Calculated properties

According to HSE06, $\mathrm{Ru_{Ta}}$ (site 2 of 2) in tritantalum pentanitride [No. 63] (1/18 substitution) has a substitutional energy of 6.07 eV.
According to DD-RSH-CAM, $\mathrm{Al_{Au}}^{0}$ in HfAuAl [No. 216] (48-site supercell) has a highest spin moment of any atom of 0.088 Bohr magnetons.
Experimentally, Ba3Nb2O8 (R-3m) has a volume of 17.29 Å³/atom (diffraction). According to TM, palmierite-type Ba3Nb2O8 [R-3m] has a mean atomic volume of 17.1 Å^3/atom.
At the HSE06 level, a (001) film of PtPd3Ag2 (about 8 Å thick (on the ordered crystal's own axes), with Au for the outermost Ag) shows a theoretical band gap E$_g$ of 0.00 eV.
At the LDA level, $\mathrm{Zr_{i}}^{0}$ in ZrGaAl [No. 62] (24-site supercell) shows a density of electronic states g(E) within roughly 0.4 eV on either side of the Fermi level of 0.451 states/eV per atom.
At the GGA-PBEsol level, Zr$_8$Ni [No. 139] shows a density of electronic states g(E) within roughly 0.4 eV on either side of the Fermi level of 1.370 states/eV per atom.
According to HISS+SOC, IrPdGe$_2$(100) [No. 31] (7.3 Å slab) has a density of electronic states g(E) within roughly 0.2 eV on either side of the Fermi level of 0.340 states/eV per atom.
Experimentally, Rb2CuCl2Br2 (Cmce) has a = 16.252, b = 7.242, c = 7.26 Å (diffraction, on the paper's own axes). At the r²SCAN level, Rb$_2$CuCl$_2$Br$_2$ [No. 64] shows a unit-cell edge length a of 16.41 Å, a b lattice parameter of 7.223 Å, a c-axis lattice parameter of 7.221 Å, a crystal density of 3.611 g/cm³, a mean NN distance of 2.656 Å and a minimum nearest-neighbour distance of 2.258 Å.
At the GGA-PBEsol level, TiTaMoRh(110) [No. 216] (6.6 Å slab) shows a density of electronic states g(E) within roughly 0.2 eV on either side of the Fermi level of 0.931 states/eV per atom.
At the HSE06 level, CsFeGaF6 [P312] shows a mean atomic volume of 18.3 Å^3/atom.
According to r²SCAN, CsLi$_3$Nb$_4$S$_{12}$ [No. 204] has an enthalpy of formation of -1.11 eV atom⁻¹.
According to SOGGA, $\mathrm{Ti_{Ga}}$ in ZnGaNO [No. 29] (1/8 substitution) (remark: doubtful: it includes the strain energy of another functional's geometry) has a substitutional energy of -1.19 eV.
At the r²SCAN level, Nb4Rh [R-3m] shows a theoretical band gap E$_g$ of 0.00 eV.
At the TM level, Hf$_4$TiCN$_4$ [No. 87] shows a density of electronic states g(E) within roughly 0.4 eV on either side of the Fermi level of 0.330 states/eV per atom.
According to r²SCAN, a neutral Cl vacancy (5-fold site) in CsKCl2F2 [I4mm] (30-atom cell) has a net μ$_{spin}$ per cell of 1 Bohr magnetons and a highest spin moment of any atom of 0.520 Bohr magnetons.
Experiment gives GaSe (phase not stated) an electron affinity of 3.35 eV. At the TASK level, a nanosheet of gamma′-gallium monoselenide (1-layer slab) shows an electron affinity χ of 2.90 eV.
At the vdW-DF3-opt1 level, Zn$_2$GaNO$_2$(100) [No. 36] (4.8 Å slab) (remark: doubtful: it includes the strain energy of another functional's geometry) shows a γ$_{surf}$ of 1.07 J/m^2.
At the r2SCAN+rVV10 level, Pd substituting for Sb in tetradymite-type Sb2SeTe2 [R-3m] (1 in 14) shows a unit-cell edge length a of 4.172 Å, a c-axis lattice parameter of 30.09 Å, an average bond length at the dopant site (6 nearest neighbors) of 2.732 Å and a change in average atomic volume of -2.999 %.
When GdAu2In (Fm-3m) is measured, a = 6.94 Å (Heusler type, 298 K, cubic cell doubled relative to CsCl cell). According to GGA-PBEsol, L21 GdAu$_2$In has a unit-cell edge length a of 6.926 Å, a crystal density of 13.31 g/cm³, a mean NN distance of 2.999 Å and a minimum nearest-neighbour distance of 2.999 Å.
According to vdW-DF-cx, La2Ir6Zn [P-3m1] has a density of electronic states g(E) within roughly 0.4 eV on either side of the Fermi level of 0.894 states/eV per atom.
According to r2SCAN+D4, In$_2$Ga$_3$AsSb$_4$(010) [No. 44] (6.6 Å slab) has an electron affinity χ of 4.58 eV.
According to r²SCAN, a nanosheet of Mo$_4$S$_5$Se$_2$Te has a theoretical maximum bandgap in the neighbourhood of the Fermi energy of 1.570 eV and a theoretical energy of the lowest unoccupied state relative to the highest occupied state of 1.570 eV.
At the MACE-MPA-0 (machine-learned potential) level, InAl4BP6 [Cm] shows a mean atomic volume of 20.1 Å^3/atom.
At the HSE12 level, FeCo$_4$Ni(11-20) [No. 156] (6.1 Å slab) (remark: doubtful: the run may have ended in a false, metastable or unconverged electronic or spin state) shows a work function φ of 3.86 eV.
According to HISS, SrV$_3$O$_8$(110) [No. 12] (9.3 Å slab) (remark: doubtful: it includes the strain energy of another functional's geometry) has a γ$_{surf}$ of 1.04 J/m^2.
According to LDA, $\mathrm{Sc_{Mn}}^{0}$ in ScMnAlS$_4$ [No. 74] (28-site supercell) (remark: doubtful: the moment doesn't fit the electron count, so bands are partly filled on this k-mesh) has a net μ$_{spin}$ per cell of 4.793 Bohr magnetons and a highest spin moment of any atom of 4.322 Bohr magnetons.
At the r²SCAN level, the (001) surface of LaPdSn [Pnma] (7.9 Å film) shows a work function φ of 2.89 eV.
According to HSE06, LaAgCuGe$_2$ [No. 119] has a theoretical band gap E$_g$ of 0.00 eV.
Experiment gives bulk GaTe (C2/m) a band gap of 1.66 eV (298 K). At the HSE06 level, the (110) surface of rock-salt GaTe [Fm-3m] (6.1 Å film) shows a theoretical band gap E$_g$ of 0.00 eV.
According to GGA-PBEsol, MgVO$_3$(010) [No. 63] (15.2 Å slab) has a highest spin moment of any atom of 0.781 Bohr magnetons.
According to r²SCAN, LaYPt$_4$Ni$_6$ [No. 71] has a compression modulus of 166 GPa.
At the PET-OMat-S (machine-learned potential) level, FeCo2B [Pna21] shows a mean atomic volume of 9.5 Å^3/atom.